Simulation summary

CsCaBr2Cl (Cmmm); DFT-r2SCAN (remark: doubtful); hole effective mass (harmonic mean over directions): 1.361 m₀
barium palladium germanide BaPdGe3 (I4mm), -2% [110] uniaxial strain; DFT-r2SCAN; density of electronic states g(E) within roughly 0.2 eV on either side of the Fermi level: 0.378 states/eV per atom; strain energy: 2.585 meV/atom; σ (uniaxial, tension positive): -1.891 GPa
LiBeZrAu (F-43m); DFT-PBEsol; mean atomic volume: 15 Å3/atom
ordered Sn0.6Si0.4 (Imm2), +0.5% [010] uniaxial strain; DFT-PBEsol (remark: without LO-TO splitting); highest phonon wavenumber at q = 0 (without LO–TO splitting): 376 cm-1
CaTa2O6 (C2/m); DFT-HSE06; computed bandgap energy: 5.8 eV; vs experimental value: CaTa2O6 (phase not stated): band gap = 4.0 eV
ordered Ca0.75Sr0.25O (Cmmm); optPBE-vdW; ΔEf: -3.2 eV/atom
GaAl3P2Bi2 (R3m), (0001)-plane biaxial strain: +1.5%, cell clamped out of plane; PBEsol+D3(BJ); computed bandgap energy: 0.0 eV
paramelaconite (Cu4O3); BEEF-vdW; density of electronic states g(E) within roughly 0.4 eV on either side of the Fermi level: 0.445 states/eV per atom; spin polarisation of the electronic states near the Fermi level: 7.20 %; maximum spin magnetic moment on a single atom: 0.302 Bohr magnetons; vs experimental value: ordered moment = 0.46 μB (for Cu, on Cu²⁺, the only magnetic site, by neutron diffraction, on a natural single crystal)
Pb4S2SeTe (P4mm), +1.5% [100] uniaxial strain; HISS+SOC (remark: doubtful: the k-points may have missed a band edge, or a crossing of bands); computed bandgap energy: 0.2 eV
potassium magnesium phosphide KMgP (P4/nmm); PET-OMAD-S (machine-learned potential); mean atomic volume: 25 Å3/atom
intermetallic Nb4VMo (P-3m1); SG4; mean atomic volume: 16 Å3/atom
Ga3BSb4 (P-4m2); EV93 (remark: doubtful: the gap is so narrow that the bands may be crossed or inverted); computed smallest direct gap: 0.102 eV
MgHg3S2Te2 (R3m), -1% biaxial strain parallel to (0001); B3PW91; computed smallest direct gap: 0.186 eV
barium lutetium oxide BaLu2O3 (P-3m1); DFT-PBEsol; elastic modulus C33: 189.9 GPa; elastic modulus C44: 82.38 GPa; Hill-averaged Poisson ratio: 0.215; aggregate compressional wave velocity VP: 4.526 km/s; polycrystalline shear wave velocity: 2.728 km/s; Debye characteristic temperature from elastic data: 365.9 K
intermetallic VRh2Ir (P4/mmm); PET-OMAD-S (machine-learned potential); elastic modulus C44: 221.9 GPa; Hill-averaged Poisson ratio: 0.238; aggregate compressional wave velocity VP: 6.138 km/s; polycrystalline shear wave velocity: 3.601 km/s; Debye characteristic temperature from elastic data: 500.9 K
intermetallic NbMn (Pm-3m); DFT (LDA); ΔEf: -0.1 eV/atom
yttrium iridium silicide Y2IrSi (Amm2), -1% [001] uniaxial strain; DFT-HSE06; density of electronic states g(E) within roughly 0.2 eV on either side of the Fermi level: 0.494 states/eV per atom; average Fermi velocity: 3.862 10⁵ m/s; strain energy: 0.577 meV/atom; σ (uniaxial, tension positive): -0.827 GPa
rubidium hydrosulfide (RbHS) (Cmc2_1), pressurized to 3 GPa; BEEF-vdW; mean atomic volume: 23 Å3/atom
Ag3Tl3TeSe5 (Cm); DFT-PBEsol; ΔEf: -0.1 eV/atom
potassium mercury telluride K2HgTe2 (I4/mmm); evGW0@r2SCAN; computed smallest direct gap: 3.522 eV; median photon energy hν for optical transitions: 6.616 eV
RbAsS2 (Cc), -1% biaxial strain in the (010) plane; DFT-r2SCAN; mean atomic volume: 32 Å3/atom
potassium thallium indium chloride KTlIn2Cl4 (P2/m); DFT-PBEsol; mean atomic volume: 31 Å3/atom
tantalum tungsten nitride Ta2W3N5 (P-6m2); DFT-PBEsol; mean atomic volume: 10 Å3/atom
TiW4 (R-3m), on the lattice of TiTa4; DFT-HSE06; lowest Γ-point phonon frequency excluding acoustic modes (imaginary reported as negative): 129.8 cm-1